Within GGA-PBEsol, a (010)-oriented BaSn2Te3 surface (space group P-1) (7.0 Å film) is found to have a calculated band gap of 0.48 eV.

Within optB88-vdW, AuZnGe (space group F-43m) is found to have a density of states N(E) averaged over approximately EF ± 0.2 eV of 0.294 states/eV per atom and a mean magnitude of the group velocity on the Fermi surface of 10.45 10⁵ m/s.

A neutral S-on-Sb antisite (next to 3 S and 3 Te) in Ge2Sb4S3Te5 (space group Cm) (42-atom cell, from the pure elements) was studied in PET-MAD-S 1.6 (machine-learned potential) (remark: doubtful: it includes the strain energy of another functional's geometry), where its ΔEf equals 1.16 eV.

Ag substituting for Cd in H2CdO2 (space group Cm) (1 in 6) was studied in PBEsol+D3 (remark: doubtful: it includes the strain energy of another functional's geometry), where its substitution energy equals 2.65 eV.

a (110)-oriented TaCo2In surface (space group Fm-3m) (8.6 Å film) was studied in GGA-PBEsol, where its density of states N(E) averaged over approximately EF ± 0.2 eV equals 0.850 states/eV per atom, its spin polarisation near the Fermi level equals 12.02 % and its maximum local spin moment equals 0.437 μ_B.

Si substituting for B (site 2 of 2) in beta-HgB4O7 (1 in 16) was studied in r²SCAN, where its a equals 10.84 angstrom, its b equals 4.455 angstrom, its c-axis length equals 4.250 angstrom, its doped-site bond distance d_avg, averaged over the 4 nearest neighbours equals 1.618 angstrom and its relative variation of the volume per atom equals 4.379 %.

Within r²SCAN, a neutral N vacancy defect (next to 6 Ti) in HfTi3C2N2 (space group P4/mmm) (32-atom cell) is found to have an average outward displacement of the defect's nearest neighbors of 0.140 angstrom and a largest atomic shift in the host crystal of 0.145 angstrom.

Within GGA-PBEsol, a neutral Se vacancy defect in SrScAgSSe2 (space group Cmcm) (36-atom cell, from the pure elements) is found to have a ΔEf of 2.58 eV.

a (001)-oriented FrVTe2 surface (space group C2/c) (11.3 Å film) was studied in r2SCAN+D3(BJ)-ATM (remark: doubtful: it includes the strain energy of another functional's geometry), where its surface energy per unit area equals 0.44 J/m².

Within r²SCAN, Hf5ZrFeSn2 (space group Amm2) is found to have a crystal density of 11.37 g/cm3, a mean nearest-neighbour (NN) spacing of 2.798 angstrom, an a of 3.380 angstrom, a b of 13.82 angstrom, a c-axis length of 7.983 angstrom and a mean nearest-neighbour (NN) distance of zirconium for a coordination number of 2 of 2.564 angstrom.

Within GGA-PBEsol, Sr3Pt4Zn4 (space group I-42m) is found to have an a of 7.742 angstrom and a c-axis length of 7.742 angstrom.

Si substituting for In in rock salt InAs (space group Fm-3m) (1 in 16) was studied in r²SCAN, where its a equals 5.665 angstrom, its doped-site bond distance d_avg, averaged over the 6 nearest neighbours equals 2.590 angstrom and its relative variation of the volume per atom equals -1.095 %.

Within r²SCAN, TaNb4TiC3 (space group Cm) is found to have an a of 15.97 angstrom, a b of 3.149 angstrom and a c-axis length of 4.965 angstrom.

Ag substituting for Pt (next to 4 Au and 8 Pt) in Pt6AuIn (space group P4/mmm) (1 in 24) was studied in HSE06 (remark: doubtful: it includes the strain energy of another functional's geometry), where its substitution energy equals 0.24 eV.

Within r²SCAN, AgCuF6 (space group R-3) is found to have a maximum local spin moment of 1.069 μ_B.

SiS2 (space group C2/c) was studied in r2SCAN+D3(BJ), where its atomic volume equals 24.1 Å3/atom. Experiment gives SiS2 (I-42d) a volume of 21.34 Å³/atom (diffraction).

Within TM, Rh substituting for Ag in α′-Ag3In (space group Pm-3m) (1 in 24) (remark: doubtful: it includes the strain energy of another functional's geometry) is found to have a substitution energy of -0.16 eV.

Within r²SCAN, a (11-20)-oriented Ta2AlC surface (space group R3m) (4.6 Å film) is found to have a surface energy per unit area of 2.85 J/m².

Within r2SCAN+rVV10, PdNb2TeSe5 (space group Cm) is found to have a crystal density of 6.519 g/cm3, a mean nearest-neighbour (NN) spacing of 2.548 angstrom, an a of 12.90 angstrom, a b of 3.413 angstrom, a c-axis length of 10.48 angstrom and a conventional unit cell angle β of 115.9 deg.

TiSb3P (space group Pm) was studied in HSE06, where its density of states N(E) averaged over approximately EF ± 0.4 eV equals 0.461 states/eV per atom and its ω_max(Γ) of the simulation cell equals 348.7 cm-1.

CaTi2O4 (space group Cmcm) was studied in GFN1-xTB (tight binding), where its ΘD (elastic) equals 731.5 K.

Within rVV10, RhNi4CuAl6 (space group Amm2) is found to have a density of states N(E) averaged over approximately EF ± 0.4 eV of 0.391 states/eV per atom.

Sn5Ge4Si (space group Cm) was studied in MACE-MPA-0 (machine-learned potential), where its shear modulus (VRH average) equals 17.30 GPa, its Young's modulus (Voigt–Reuss–Hill average) equals 46.15 GPa, its ν_VRH equals 0.334 and its empirical Vickers hardness estimate equals 2.612 GPa.

Within HSE06, a neutral Ni-on-Zr antisite (6-fold site) in Zr10NiSnSb4 (space group C2) (32-atom cell) is found to have a density of states N(E) averaged over approximately EF ± 0.4 eV of 0.654 states/eV per atom.

Within MACE-MPA-0 (machine-learned potential), HfGeO4 (space group P4/nbm) (remark: doubtful: the cell and its end members may not have kept one structure) is found to have a mixing enthalpy with respect to Pbcn GeO2 and Pbcn HfO2 of -1.156 meV atom⁻¹.

MgY2In9 (space group P4/mmm) was studied in GGA-PBEsol, where its density of states N(E) averaged over approximately EF ± 0.4 eV equals 0.444 states/eV per atom.

Within vdW-DF-cx, a (110)-oriented CrIr2Zn surface (space group P4/mmm) (9.6 Å film) is found to have a work function Φ of 4.74 eV.

Within GGA-PBEsol, a slab cut parallel to the (110) plane of CaLaS2 (about 12 Å thick ({100} on the underlying cubic axes)) is found to have a work function Φ of 2.11 eV.

H2P2ZrO6 (space group P-3) was studied in TASK (remark: doubtful), where its electron effective mass equals 1.53 m_0.

MoRh3Zn2 (space group P4/mmm) was studied in PET-OMat-S (machine-learned potential), where its enthalpy of formation equals -0.32 eV atom⁻¹.

Within r²SCAN, PrCu2P2 (space group P4/nmm) is found to have a net spin moment of 0.44 μ_B/atom.

Within optB88-vdW, VPd2Au2 (space group I4/mmm) (remark: doubtful: it includes the strain energy of another functional's geometry) is found to have an enthalpy of formation of -0.15 eV atom⁻¹.